First-principles data

[HSE06@PBE] Li2TaNbO6 (C2/m), [100] axis strained uniaxially by +2.4%: computed band gap = 5.7 eV
[PBEsol] corundum-type indium sesquioxide, +2.25% axial strain along [11-20] at fixed cross-section: computed band gap = 0.9 eV; vs measured: unstrained In2O3 (corundum type, R-3c): band gap = 3.0 eV (approximate)
[PBE] Cd2HgZnS4 (P3m1), keeping the Cd2HgZnSe4 lattice: computed band gap = 0.3 eV
[PBEsol] rock-salt MgSe (Fm-3m), +2.4% biaxial strain in the (111) plane (remark: without LO-TO splitting): highest zone-center phonon = 171 cm⁻¹
[GFN1-xTB (tight binding)] SnGe (Imm2): volume = 28 Å³ per atom
[PBEsol] TiNbV2N4 (P3m1), (0001) in-plane biaxial strain of -1.5%: lattice constant a = 3.416 Å, lattice constant c = 8.322 Å, density = 5.896 g/cm³, mean distance to the nearest neighbour = 1.972 Å, shortest distance from V to its first shell of neighbours = 1.971 Å, longest distance from V to its first shell of neighbours = 2.134 Å
[r2SCAN] PdTe2 (palladium ditelluride) (P-3m1), pressure: 4 GPa: volume = 24 Å³ per atom; vs measured: PdTe2 (P-3m1) at ambient pressure: volume = 23.90 Å³/atom (113 K, diffraction)
[LAK] TaNbV2O10 (P4), [001] axis strained uniaxially by +2.4%: computed band gap = 2.2 eV
[PBEsol] Cu (copper): elastic constant C44 = 103.0 GPa; vs measured: C44 = 75.4 GPa (cubic, single crystal, 298 K)
[r2SCAN] Ti2NbVN4 (Pmmm): volume = 10 Å³ per atom
[HSE06@PBE] Hf3ZrO8 (Amm2): computed smallest direct gap = 6.456 eV
[MACE-MPA-0 (machine-learned potential)] Pb4TiRuTa2O12 (I4/mmm): shear modulus (Hill average) = 61.05 GPa, Young's modulus (Hill average) = 163.5 GPa, elastic constant C11 = 258.1 GPa, elastic constant C12 = 147.6 GPa, elastic constant C13 = 117.8 GPa, elastic constant C33 = 242.9 GPa
[HSE06@PBE] WMoS3Te (P3m1): computed band gap = 0.9 eV
[LDA] PtNi5Al2 (R-3m) (remark: doubtful): density of states within about 0.2 eV of the Fermi level = 0.765 states/eV per atom
[PBEsol] HfZrO4 (HZO) (P2_1): computed smallest direct gap = 4.138 eV
[PBE] Pt3PdSi4 (Pm), [100] axis strained uniaxially by +1%: lattice constant a = 5.704 Å, lattice constant b = 3.577 Å, lattice constant c = 6.019 Å, density = 10.87 g/cm³, mean distance to the nearest neighbour = 2.446 Å, shortest distance from Si to its first shell of neighbours = 2.436 Å
[PBE+D3(BJ)] cinnabar-type cadmium telluride, (0001) in-plane biaxial strain of -1.5%: volume = 30 Å³ per atom; vs measured: unstrained CdTe (F-43m): volume = 34.01 Å³/atom (diffraction)
[PBE] Ta6V4Au5 (P4_2/mnm): formation energy = 0.0 eV per atom
[GW (G0W0@LDA)] 3C-silicon carbide (F-43m), [001] axis strained uniaxially by -0.5%: computed smallest direct gap = 5.617 eV; vs measured: unstrained SiC (3C, F-43m): smallest direct gap = 6.0 eV (298 K)
[PBEsol+D3(BJ)] BAlP2 (P3m1): volume = 15 Å³ per atom
[r2SCAN] wurtzite BP (P63mc), at 7.5 GPa: lowest optical phonon at the zone centre (negative if imaginary) = 222.0 cm⁻¹, mean electronic relative permittivity = 8.672; vs measured: BP (F-43m) at ambient pressure: electronic permittivity = 7.8 (300 K)
[AM05] HfSiO4 (hafnium orthosilicate) (P-6m2), (0001) in-plane biaxial strain of -1.5%: electron effective mass = 0.67 electron masses
[PBEsol] ScInN2 (P4/mmm): elastic constant C33 = 310.9 GPa, elastic constant C44 = 129.2 GPa, Poisson's ratio (Hill average) = 0.242, longitudinal speed of sound in a polycrystal = 7.378 km/s, transverse speed of sound in a polycrystal = 4.302 km/s, elastic Debye temperature = 621.6 K
[PBE] bcc Fe (Im-3m), +1.2% uniaxial strain along [001]: computed band gap = 0.0 eV; vs measured: unstrained Fe (Im-3m): band gap = 0 eV (a metal, no gap)